First-principles data

* NaCl-type SrO: B3LYP calculated band gap 5.22 eV; vs experimental value: band gap 5.8 eV
* pyrite-type NiS₂ [Pa3̄]: HSE06+D3 (remark: D3 may have made this false) spin moment of Ni 1.49 μB; vs experimental value: ordered moment 1.2 μB (pyrite, for Ni, antiferromagnetic moment)
* Ti2InC [P63/mmc]: r2SCAN+D4 elastic constant C33 272 GPa, elastic constant C44 95.6 GPa, elastic constant C66 119 GPa
* high-temperature Ru₂Ge₃: HSE06 formation energy -0.49 eV/atom
* chalcopyrite LiGaTe₂ [I4̄2d]: revPBE formation energy -0.65 eV/atom
* NaYbS₂ [R3̄m]: BEEF-vdW lattice constant a 3.999 Å, lattice constant c 19.843 Å; vs experimental value: a = 3.901, c = 19.736 Å (diffraction)
* 2H-WSe₂: optB86b-vdW formation energy -0.55 eV/atom; vs experimental value: formation enthalpy -185.3 kJ/mol (298 K)
* hcp Y: HSE06 isotropic shear modulus 31.1 GPa, isotropic Young's modulus 75.0 GPa, isotropic Poisson's ratio 0.206, elastic constant C11 86.0 GPa, elastic constant C12 29.5 GPa, elastic constant C13 15.2 GPa; vs experimental value: shear modulus 25.6 GPa (298 K), Young's modulus 63.6 GPa (hcp), Poisson's ratio 0.265 (hcp), C11 77.9 GPa (hcp, single crystal, 300 K), C12 28.5 GPa (hcp, single crystal, 350 K), C13 21 GPa